[rev-vdW-DF2] Ga₂B₄N₃P₃ (P3m1, no. 156): ρ_calc = 3.621 g/cm³, average distance from each atom to its closest neighbor = 1.852 angstrom, a = 2.960 angstrom, cell length c = 19.20 angstrom, mean first-shell distance at the Ga site = 1.822 angstrom
[DFT (PBE)] CaCu5-type YCu₅: ρ_calc = 7.429 g/cm³, average distance from each atom to its closest neighbor = 2.584 angstrom, a = 5.060 angstrom, cell length c = 4.099 angstrom, mean first-shell distance at the Cu site = 2.521 angstrom; vs lab value: a = 4.984, c = 4.117 Å (diffraction)
[DFT (PBEsol)] LiAlTaP₃ (Ama2, no. 40): ρ_calc = 4.412 g/cm³, average distance from each atom to its closest neighbor = 2.386 angstrom, a = 5.018 angstrom, b = 7.119 angstrom, cell length c = 12.97 angstrom, avg. NN distance at the Ta site (5 neighbors) = 2.456 angstrom
[DFT (PBEsol)] W₂BSi (P-6m2, no. 187): ρ_calc = 13.13 g/cm³, average distance from each atom to its closest neighbor = 2.330 angstrom, a = 2.959 angstrom, cell length c = 6.780 angstrom, avg. NN distance at the B site (6 neighbors) = 2.249 angstrom
[DFT (PBE)] zirconium(III) nitride (P-6m2, no. 187): ρ_calc = 7.019 g/cm³, average distance from each atom to its closest neighbor = 2.327 angstrom, a = 3.138 angstrom, cell length c = 2.920 angstrom, avg. NN distance at the Zr site (6 neighbors) = 2.327 angstrom; vs lab value: ZrN (NaCl type, Fm-3m): density = 7.349 g/cm³ (X-ray density)
[DFT (PBEsol)] caesium magnesium chloride (P6₃/mmc, no. 194): ρ_calc = 3.184 g/cm³, average distance from each atom to its closest neighbor = 2.712 angstrom, a = 7.189 angstrom, cell length c = 6.142 angstrom, avg. NN distance at the Mg site (6 neighbors) = 2.491 angstrom; vs lab value: density = 3.09 g/cm³ (hexagonal, CsNiCl3 type, single crystal, X-ray density), a = 7.26, c = 6.18 Å (single crystal, single-crystal X-ray diffraction)
[DFT (PBE)] Ba₃Cu₂As₄ (C2/m, no. 12): ρ_calc = 5.496 g/cm³, average distance from each atom to its closest neighbor = 2.762 angstrom, a = 17.14 angstrom, b = 4.423 angstrom, cell length c = 7.282 angstrom, conventional unit-cell parameter β = 113.4 °
[DFT (PBE)] SnF2 (P42/mnm) (remark: doubtful): ρ_calc = 4.380 g/cm³; vs lab value: SnF2 (monoclinic, C2/c): density = 4.87 g/cm³ (single crystal)